Simulation summary

Calculations on hexagonal SrP in P-62m with PBEsol yield a Voigt–Reuss–Hill shear modulus of 28.28 GPa, a polycrystalline Young's modulus (Hill) of 71.10 GPa, an elastic stiffness coefficient c$_{11}$ of 84.45 GPa, an elastic stiffness coefficient c$_{12}$ of 34.65 GPa and an elastic stiffness coefficient c$_{13}$ of 29.70 GPa.

With LDA, we obtain for cubic Zn$_4$TeSe$_3$ in P-43m a m$_h$* (harmonic average over directions) of 0.190 mₑ, a Voigt–Reuss–Hill shear modulus of 29.26 GPa, a polycrystalline Young's modulus (Hill) of 76.69 GPa, a max. Γ phonon freq. (computed cell) of 214.7 cm-1, a formation energy referenced to the F-43m phases of ZnSe and ZnTe of 19.34 meV atom⁻¹ and a Poisson's ratio ν$_H$ in the Hill approximation of 0.311.

Calculations on zinc-blende GaP in F-43m with SCAN yield a volume of 20.3 A^3/atom. When GaP (F-43m) is measured, the volume is 20.24 Å³/atom (diffraction).

Calculations on double perovskite IrLaBa$_2$O$_6$ in R-3 with PBEsol yield a density ρ of 7.554 g/cc, a mean NN distance of 2.163 Å, a lattice parameter a of 6.060 Å, a unit cell dimension c of 14.55 Å and an average distance from the Ir site to its 6 nearest neighbors of 1.967 Å.

With HSE06@PBE, we obtain for cristobalite-type BPO$_4$ (+3% biaxial (100) strain at constant perpendicular cell length) a calculated band gap of 9.02 eV.

With PBEsol, we obtain for vacancy-ordered double perovskite Rb2SnBr6 in Fm-3m a K$_0$ of 13 GPa. Measurements on Rb2SnBr6 (Fm-3m) find a bulk modulus of 13.3 GPa (Brillouin scattering / ultrasonics).

Calculations on cubic SnNi$_2$Ti in Fm-3m with PBEsol yield an elastic stiffness coefficient c$_{44}$ of 79.13 GPa and a Poisson's ratio ν$_H$ in the Hill approximation of 0.389.

Calculations on cubic Ag$_3$LiBr$_4$ in Pm-3m with PBEsol yield an average electron effective mass of 0.20 mₑ.